First-principles data

At the r2SCAN level, PtCu2 [P21/m] shows a density of states within about 0.2 eV of the Fermi level of 0.405 states/eV per atom.
According to PBE, the (010) surface of BiVN2F2 [Cmmm] (3.8 Å film) has a work function of 5.18 eV.
According to PBE, a neutral Sn vacancy in Li2AgSn [Fm-3m, #225] (vs. pure elements, 32 atoms/cell) has a defect formation energy of 0.87 eV.
At the PBEsol level, Th3ScAs4 [Pm-3m, #221] shows a transverse speed of sound in a polycrystal of 2.419 km/s and an elastic Debye temperature of 273.9 K.
At the PBE level, HfTiO4 [P-421m, #113] shows a lattice constant a of 4.763 Å and a lattice constant c of 6.214 Å.
At the PBEsol level, a neutral H interstitial defect in AlBN2 [P3m1, #156] (36-atom supercell at -1% (0001) epitaxial strain) shows a net spin moment of the cell of 1 μB and a largest spin moment on one atom of 0.268 μB.
According to r2SCAN, a neutral O vacancy (next to 1 Lu and 3 Y) in La2Y2Lu2O9 [P3m1, #156] (vs. pure elements, 45 atoms/cell) (remark: doubtful: it includes the strain energy of another functional's geometry) has a defect formation energy of 6.96 eV.
According to LDA, ferroelectric LiNbO3 has a computed band gap of 3.46 eV. In the lab, LiNbO3 (R3c) shows a band gap of 4.2 eV (trigonal, single crystal).
According to HSE06@PBE, an atomically thin sheet of PbSe [Cmcm, #63] (N = 4 layers) has an ionization potential of 4.75 eV.
At the PBE level, WMoSi4 [Cmmm, #65] shows a lattice constant a of 4.559 Å, a lattice constant b of 7.871 Å, a lattice constant c of 4.559 Å, a density of 7.961 g/cm³, a mean distance to the nearest neighbour of 2.608 Å and a shortest distance between two atoms of 2.598 Å.
At the optB86b-vdW level, TaSn3Se8 [C2/m, #12] (remark: doubtful: it includes the strain energy of another functional's geometry) shows an energy of formation of -0.43 eV per atom.
According to HSE06@PBE, the (0001) face of beta-Si3N4 (5.8-Å-thick slab) has a computed band gap of 3.68 eV. Measurements on bulk Si3N4 (amorphous) find a band gap of 5.0 eV (approximate value).
According to PBE, a neutral O vacancy (site 2 of 3) in θ-Al2O3 (30 atoms/cell) has a mean outward shift of the defect site's first shell of neighbours of -0.070 Å and a largest shift of a host atom of 0.147 Å.
At the BLYP level, a Pb-for-Al substitution in In3AlP4 [P-42m, #111] (doped at 1 in 4, biaxially strained by -2.4% in the (001) plane) shows a computed widest gap near the Fermi level of 0.639 eV and a computed gap between filled and empty levels of 0.000 eV. Experiment gives In3AlP4 (alloy, P63mc) a band gap of 2.05 eV (nanostructure, 300 K, cathodoluminescence).
At the LDA level, Al4N3P [P3m1, #156] shows an energy of formation of -1.33 eV per atom.
At the PBEsol level, AgMg2GaSe2S2 [Pmn21, #31] shows a mean electron mass of 0.17 electron masses.
According to PBEsol, CoF2 [P42/mnm] has a lattice constant a of 4.652 Å. When CoF2 (P42/mnm) is measured, a = 4.695, c = 3.177 Å (rutile).
At the rVV10 level, MnZnCl4 [C2/m] shows a bulk modulus of 27 GPa.
At the PBE+D4 level, the (110) surface of β-SrSi2 [I41/amd] (7.9 Å film) shows a work function of 3.33 eV.
According to MACE-MPA-0 (machine-learned potential), the (1 1 1) face of vacancy-ordered double perovskite Cs2WCl6 (6.1-Å-thick slab) has a surface energy of 0.07 J/m².
At the LDA level, an atomically thin sheet of SnCuO2 [P4mm, #99] (N = 3 layers) (remark: doubtful: the k-mesh, or the interpolation on it, may be too coarse) shows a density of states within about 0.2 eV of the Fermi level of 0.397 states/eV per atom.
At the optB88-vdW level, a neutral H interstitial defect in Zr2AlN MAX phase (32 atoms/cell) shows a density of states within about 0.4 eV of the Fermi level of 0.373 states/eV per atom.
At the LDA level, CoNi3Si8 [P4/mmm] shows a lattice constant a of 3.772 Å and a lattice constant c of 10.56 Å.
According to HSE06@PBE, the (0 0 1) face of baddeleyite-type TaNO (7.7-Å-thick slab) has a computed smallest direct gap of 3.282 eV. Experimentally, bulk TaNO (P21/c) has a smallest direct gap of 2.67 eV (powder, optical).
According to PBEsol, the (0001) surface of layered hexagonal AlN [P63/mmc] (6.3 Å film) has a surface energy of 1.02 J/m².
At the r²SCAN+SOC level, the (1 1 0) face of ThSiO4 [I41/amd, #141] (12.6-Å-thick slab) shows an electron affinity of 2.51 eV.
At the rev-vdW-DF2 level, the (10-10) face of wurtzite AlAs (13.9-Å-thick slab) shows an ionization potential of 5.49 eV. As measured, AlAs (F-43m) has an ionisation energy of 6 eV.
According to HSE06@PBE, Li2GeWO6 [R-3, #148] has a computed band gap of 4.27 eV.
At the PBEsol level, a neutral Na vacancy (12-fold site) in Na2Be3S4 [P-6m2] (27-atom cell, from the pure elements) shows a defect formation energy of 2.67 eV.
According to PBE, the (11-20) face of CdBeSeTe [P3m1, #156] (6.2-Å-thick slab) has an ionization potential of 5.69 eV.
According to PBE+D3(BJ), a neutral Ga vacancy in zinc-blende GaP [F-43m, #216] (32 atoms/cell) (remark: doubtful: the moment doesn't fit the electron count, so bands are partly filled on this k-mesh) has a net spin moment of the cell of 1.872 μB and a largest spin moment on one atom of 0.130 μB.
At the r2SCAN level, the (1 1 0) face of VCoSi [F-43m, #216] (11.4-Å-thick slab) shows an electron affinity of 4.42 eV.